crystal & symmetry & system & functional & atomic volume [A^3/atom] & measured \\
\hline
ordered W$_{0.5}$Mo$_{0.5}$S$_2$ & No. 6 & +0.75% equibiaxial strain in (001) & MACE-MPA-0+D3(BJ) (machine-learned potential) & 17.9 & - \\
ordered Si$_{0.5}$Ge$_{0.5}$ & No. 164 & - & PET-MAD-S 1.6 (machine-learned potential) & 21.4 & - \\
Ga$_2$NiPrPt & No. 14 & - & PBE & 19.2 & - \\
w-BN & - & - & PBE & 6.0 & BN (F-43m): volume = 5.91 Å³/atom (diffraction) \\
Mg2NiCd2Zn & F222 & -1% uniaxial strain along [100] & r2SCAN & 17.7 & - \\
Cd3B2Sn3C2 & P-6m2 & - & SevenNet-l3i5 (machine-learned potential) & 18.2 & - \\
PtBi2 & P31m & -1.5% biaxial strain in the (0001) plane & r2SCAN & 26.6 & unstrained PtBi2 (Pa-3): volume = 25.08 Å³/atom (diffraction) \\
CNRuW & No. 156 & - & r2SCAN & 10.2 & - \\